DFT results

| compound | symmetry | case | functional | result | measured |
|---|---|---|---|---|---|
| (130)-oriented Hf$_3$CAs surface | Cmcm | - | DFT-r2SCAN | surface energy 1.69 J/m² | - |
| Zr$_4$TaC$_4$ | I4/m | wavelength: 633, thickness: 10 | DFT-PBEsol | yellowness b* 3; chroma C* 4; share of sunlight that a flat surface absorbs 49 %; transmittance of daylight through a film 10 nm thick 31 %; width of the hyperbolic range of photon energy 0.00 eV; contrast of the reflectance between polarisations at 633 nm 2 points | - |
| (0001)-oriented ZrNb$_3$In$_2$C$_2$ surface | P3m1 | - | DFT-r2SCAN | surface energy 1.87 J/m² | - |
| Mg$_2$ZnS$_3$ | Cc | - | Meep, on r2SCAN with the gap of HSE06 | efficiency of a flat lens's zone at 365 nm 74.7 % | - |
| K2GeTe4 | P21/c | - | derived from HSE06, and from the Bethe-Salpeter equation (on r2SCAN's bands, from G0W0's gap), with any spin-orbit correction | photon energy of the first bright exciton, with its try's spin-orbit shift 2.10 eV | - |
| BiInTe | Pnma | temperature: 300, bands: hse06, carriers: holes, doping: 19 | r2SCAN's bands fitted to HSE06's (with spin-orbit coupling) | band gap of the bands used, in HSE06 with spin-orbit coupling 0.37 eV | - |
| SrLa$_4$Te$_5$ | I4/m | - | r2SCAN+rVV10 | shear modulus 26 GPa; Young's modulus 68 GPa | - |
| X1-lanthanum monosilicate | - | - | DFT-r2SCAN | net moment 0.00 μB per atom | - |
| Hf$_6$PtAl$_2$ | P$\bar{6}$2m | - | DFT-r2SCAN | bulk modulus 130 GPa | - |
| Ca$_9$Sn$_3$O$_2$ | P$\bar{3}$m1 | - | DFT-r2SCAN | shear modulus 43 GPa; Young's modulus 100 GPa | - |
| CdF$_2$ (cadmium difluoride) | P4$_2$/mnm | - | r2SCAN0 | volume 15.0 Å³ per atom | CdF2 (Fm-3m): volume = 13.03 Å³/atom (diffraction) |
| olivine-type Mg$_2$GeS$_4$ | - | - | r2SCAN+rVV10 | energy of formation -1.18 eV per atom | - |